{"compound": "Bi₂PoTe₂", "space_group": "P2₁/m", "method": "r2SCAN+rVV10", "volume [Å³/atom]": 36}
{"compound": "YbHgCl₂", "space_group": "P3̄m1", "method": "HSEsol", "volume [Å³/atom]": 33}
{"compound": "SrAuSnF₇", "space_group": "P1", "method": "DFT (r2SCAN)", "volume [Å³/atom]": 16}
{"compound": "Hf₂Ta₄VW₆", "space_group": "Cm", "method": "DFT (r2SCAN)", "volume [Å³/atom]": 18}
{"compound": "La₂Pd₂S₅", "space_group": "I4/m", "method": "r2SCAN+rVV10", "volume [Å³/atom]": 23}
{"compound": "CsAg₂F₆", "space_group": "P4/m", "method": "DFT (r2SCAN)", "volume [Å³/atom]": 18}
{"compound": "RbNdTa2O6", "space_group": "Cm", "method": "DFT (r2SCAN)", "volume [Å³/atom]": 15}
{"compound": "ordered Ba₂LaHf₀.₅Ti₂.₅H₃O₆", "space_group": "P3̄m1", "method": "DFT (r2SCAN)", "volume [Å³/atom]": 13}
{"compound": "ZnTi2GeS6", "space_group": "Cm", "method": "r2SCAN+rVV10", "volume [Å³/atom]": 20}
{"compound": "MgBeTe₂", "space_group": "P3m1", "method": "r2SCAN+rVV10", "volume [Å³/atom]": 25}
{"compound": "Mn₃CoGa₂", "space_group": "Cmmm", "method": "DFT (r2SCAN)", "volume [Å³/atom]": 14}
{"compound": "Sr₃La₂As₄", "space_group": "C2/m", "method": "DFT (r2SCAN)", "volume [Å³/atom]": 32}
{"compound": "FePd₃Ge₄", "space_group": "Pm", "method": "DFT (PBEsol)", "volume [Å³/atom]": 15}
{"compound": "FeO₂", "space_group": "Ima2", "method": "r2SCAN+U", "volume [Å³/atom]": 19, "experiment": "FeO2 (P1): volume 14.21 Å³/atom (diffraction)"}
{"compound": "CuGaGeP₃", "space_group": "C222₁", "method": "r2SCAN+rVV10", "volume [Å³/atom]": 19}
{"compound": "ordered K₀.₅Na₀.₅Mn₂AsTe", "space_group": "Amm2", "method": "r2SCAN+rVV10", "volume [Å³/atom]": 25}
{"compound": "Ca₂In", "space_group": "R3̄m", "system": "no spin", "method": "DFT (r2SCAN)", "volume [Å³/atom]": 33, "experiment": "Ca2In (Pnma): volume 32.53 Å³/atom (diffraction)"}
{"compound": "La₂MgPtSe₅", "space_group": "P2₁/c", "method": "r2SCAN+rVV10", "volume [Å³/atom]": 25}
{"compound": "Fe₅OsAl₂", "space_group": "Immm", "method": "DFT (r2SCAN)", "volume [Å³/atom]": 12}
{"compound": "Ni4Bi2S", "space_group": "P63/mmc", "method": "r2SCAN+rVV10", "volume [Å³/atom]": 16}
{"compound": "Ag2Zn2SiO5", "space_group": "P21/c", "method": "DFT (r2SCAN)", "volume [Å³/atom]": 13}
{"compound": "Sr₂LaSi", "space_group": "P2₁/c", "method": "DFT (r2SCAN)", "volume [Å³/atom]": 40}
{"compound": "BrF", "space_group": "P2₁2₁2₁", "method": "r2SCAN+rVV10", "volume [Å³/atom]": 22}
{"compound": "RbNa3TiS4", "space_group": "P-43m", "method": "HSEsol", "volume [Å³/atom]": 32}
{"compound": "ZnTe2O3F4", "space_group": "Pmn21", "method": "HSE06+D3", "volume [Å³/atom]": 14}
{"compound": "Bi2MgO6", "space_group": "P42/mnm", "method": "DFT (r2SCAN)", "volume [Å³/atom]": 13}
{"compound": "ZnBe₅N₄", "space_group": "P3m1", "method": "DFT (r2SCAN)", "volume [Å³/atom]": 7}
{"compound": "AlNb₃O₆", "space_group": "R3̄", "method": "DFT (r2SCAN)", "volume [Å³/atom]": 13}
{"compound": "ordered Mg₀.₅Hg₀.₅Te", "space_group": "I4̄2d", "method": "r2SCAN+rVV10", "volume [Å³/atom]": 34}
{"compound": "HgMoSe₂", "space_group": "P6̄m2", "method": "r2SCAN+rVV10", "volume [Å³/atom]": 22}
{"compound": "VZn₂", "space_group": "P6/mmm", "method": "r2SCAN+D4", "volume [Å³/atom]": 14}
{"compound": "MgV₂Se₄", "space_group": "C2/m", "method": "r2SCAN+rVV10", "volume [Å³/atom]": 20}